First-principles data

crystal	space group	system	method	remark	result	lab value
wurtzite GaP	P6₃mc	(101̄0) surface plane, t_film = 13.2 Å	GGA-PBEsol	-	electron affinity 4.1 eV	GaP (F-43m): electron affinity 4 eV (300 K)
InGa₂N₃	P3m1	neutral In vacancy defect (VIn) (site 1 of 2), 36-site supercell	B3LYP	doubtful: the moment doesn't fit the electron count, so bands are partly filled on this k-mesh	theoretical widest gap near the Fermi level 0.417 eV; theoretical gap between filled and empty levels 0.000 eV; net spin moment of the cell 2 μB; largest spin moment on one atom 0.572 μB	-
VSnS₄	C2/m	2D sheet, 1 monolayer	GGA-PBEsol	-	magnetic moment 0.1 μB/atom	-
ordered AlSe₀.₅S₀.₅	P6̄m2	neutral S self-interstitial (Sᵢ), 72-site supercell	HSE	-	theoretical widest gap near the Fermi level 1.927 eV; theoretical gap between filled and empty levels 1.927 eV	-
ilmenite-type MnGeO₃	R3̄	Bi incorporated on the Ge sublattice (BiGe), substitution level 1/8	DFT-LDA	-	net spin moment of the cell 0.904 μB; largest spin moment on one atom 4.681 μB	-
quartz (SiO₂)	P3₂21	(0001) surface plane, t_film = 9.2 Å	PBE+D3(BJ)	doubtful: it includes the strain energy of another functional's geometry	surface energy 2.3 J/m2	SiO2 (quartz, P3121): mean surface energy 0.78 J/m² (powder)
ScInAl2O6	P-3m1	(10-10) surface, 8.4 Å film	GGA-PBEsol	-	surface energy 1.1 J/m2	-
ordered Ta₀.₅Nb₀.₅C	R3̄m	(112̄0) surface plane, t_film = 9.5 Å	PET-OMat-S (machine-learned potential)	-	surface energy 2.8 J/m2	-
WMo₂Si₆	C222	Ga incorporated on the Si sublattice (GaSi) (next to 4 Mo, 5 Si and 1 W), substitution level 1/24	PET-OMAD-S (machine-learned potential)	-	substitution energy 0.3 eV	-
In₂Si₂O₇	C2/m	-	DFT-LDA	-	lattice constant a 6.573 Å; lattice constant b 8.577 Å; lattice constant c 4.701 Å; density 5.105 g/cm³; mean distance to the nearest neighbour 1.714 Å; β of the conventional cell 102.5 °	a = 6.626, b = 8.604, c = 4.707 Å (single crystal, 300 K, single-crystal X-ray diffraction, on the paper's own axes), density 5112 kg/m³, or 5.112 g/cm³
In2Ga2P3As	R3m	neutral Ga vacancy (next to 4 P), 32-atom cell	GGA-PBEsol	-	mean outward shift of the defect site's first shell of neighbours -0.178 Å; largest shift of a host atom 0.521 Å	-
VSnSe₃S	-	2D sheet	GGA-PBE	-	work function 5.4 eV	-
PbSiGe₂	R3m	-	GGA-PBE	-	bulk modulus 47 GPa	-
MoGeSi	I4mm	neutral Ge-on-Si antisite (GeSi), 27-site supercell	GGA-PBEsol	-	mean outward shift of the defect site's first shell of neighbours 0.019 Å; largest shift of a host atom 0.024 Å	-
Mg₃Hf₃Tl₂	Amm2	-	DFT-LDA	-	density of states within about 0.4 eV of the Fermi level 0.636 states/eV per atom	-
HfN	P6₃/mmc	(101̄0) surface plane, t_film = 5.5 Å	MS2	doubtful	density of states within about 0.2 eV of the Fermi level 0.297 states/eV per atom	-
GePb₂SiC₃Sn	Pmm2	-	GGA-PBEsol	-	theoretical band gap 0.0 eV	-
Ni₃Sn₂Bi₂	C2/m	(001) surface plane, t_film = 5.2 Å	GGA-PBEsol	-	surface energy 0.7 J/m2	-
BiSbTe₃	C2/m	2D sheet, 1 monolayer	PBEsol+D3(BJ)	-	ionization potential 5.2 eV	-
IrPtGeSi	Pmn21	(100) surface, 5.4 Å film	GGA-PBEsol	-	density of states within about 0.2 eV of the Fermi level 0.419 states/eV per atom	-
InNbO4	P2/c	neutral In-on-Nb antisite, 24-atom cell	GGA-PBEsol	-	net spin moment of the cell 2 μB; largest spin moment on one atom 0.296 μB	-
CoAgAs₄	P2₁/c	-	PET-OMat-S (machine-learned potential)	-	bulk modulus 94 GPa	-
m-HfO₂	-	(001) surface plane, t_film = 7.9 Å	PET-MAD-S 1.6 (machine-learned potential)	-	surface energy 1.6 J/m2	-
FeSi-type RuGe	-	-	GGA-PBEsol	-	lattice constant a 4.829 Å; density 10.24 g/cm³; mean distance to the nearest neighbour 2.449 Å; shortest distance between two atoms 2.449 Å	a = 4.846 Å (FeSi type, x-ray diffraction)